ScInBN3 (P-3m1) / PBE / average volume per atom: 10 Å3/atom
MgCu2Te2 (P-4m2) / LDA / average volume per atom: 22 Å3/atom
VCoSi (Pnma) / PBEsol / average volume per atom: 12 Å3/atom; vs experimental value: volume 12.23 Å³/atom (293 K, diffraction)
HfZrTi2O8 (Imm2), -0.8% biaxial strain in the (001) plane / PBEsol / average volume per atom: 11 Å3/atom
NaNbO2 (P63/mmc) / PET-MAD-S 1.6 (machine-learned potential) / average volume per atom: 11 Å3/atom; vs experimental value: volume 11.01 Å³/atom (diffraction)
NiPt (R-3m), +1% equibiaxial strain in (0001) / SevenNet-0 (machine-learned potential) / average volume per atom: 14 Å3/atom
ordered WGe0.5Si0.5O4 (Cmm2) / PBE / average volume per atom: 10 Å3/atom
La2ZnMoO6 (R-3) / MACE-MPA-0 (machine-learned potential) / average volume per atom: 13 Å3/atom